A 2D slab of ordered In0.5Ga0.5Se (biaxial strain ε_∥ = +1%) was studied in MACE-MPA-0 (machine-learned potential) (remark: without LO-TO splitting), where its top optical phonon equals 245 cm-1.

C5Si7 in No. 156 was studied in MACE-MPA-0 (machine-learned potential) (remark: without LO-TO splitting), where its top optical phonon equals 716 cm-1.

Within LDA, TiCo2Al in No. 123 (-1.6% axial strain in the [001] direction) (remark: without LO-TO splitting) is found to have a top optical phonon of 429 cm-1.

LiIn in Pm-3m was studied in LDA (remark: without LO-TO splitting), where its top optical phonon equals 313 cm-1.

Within SevenNet-0 (machine-learned potential), B2 NiSi (remark: without LO-TO splitting) is found to have a top optical phonon of 272 cm-1. In the lab, NiSi (Pnma) shows a highest zone-centre phonon of 398 cm⁻¹ (film, Raman scattering at room temperature).

Within MACE-MPA-0 (machine-learned potential), PbSi4CGe4 in No. 44 (remark: without LO-TO splitting) is found to have a top optical phonon of 489 cm-1.

Within GGA-PBEsol, PdTe2 in No. 164 (P = 3 GPa) (remark: without LO-TO splitting) is found to have a top optical phonon of 191 cm-1.

Mg3P2 in No. 164 was studied in GGA-PBEsol (remark: without LO-TO splitting), where its top optical phonon equals 339 cm-1.

Sc3AlN4 in P-43m (-0.75% uniaxial strain along [110]) was studied in r²SCAN (remark: without LO-TO splitting), where its top optical phonon equals 643 cm-1.

Within PET-OMat-S (machine-learned potential), Mo7CrN8 in No. 8 (remark: without LO-TO splitting) is found to have a top optical phonon of 612 cm-1.

In2SbCl in No. 31 (+2% axial strain in the [010] direction) was studied in GGA-PBEsol (remark: without LO-TO splitting), where its top optical phonon equals 214 cm-1.

A 2D slab of SnSb2Te4 was studied in GGA-PBEsol (remark: without LO-TO splitting), where its top optical phonon equals 168 cm-1.

Within PET-OMat-S (machine-learned potential), PtAl2 in No. 139 ((001) in-plane biaxial strain of -2%) (remark: without LO-TO splitting) is found to have a top optical phonon of 423 cm-1.

Sr2LaRuO6 in No. 148 was studied in GGA-PBEsol (remark: not the ground state; without LO-TO splitting), where its top optical phonon equals 714 cm-1.

SnSc2S2Te2 in I-4m2 was studied in PET-MAD-S 1.6 (machine-learned potential) (remark: without LO-TO splitting), where its top optical phonon equals 284 cm-1.

ordered NiAs0.5Sb0.5 in No. 187 (P = 4 GPa) was studied in MACE-MPA-0 (machine-learned potential) (remark: without LO-TO splitting), where its top optical phonon equals 283 cm-1.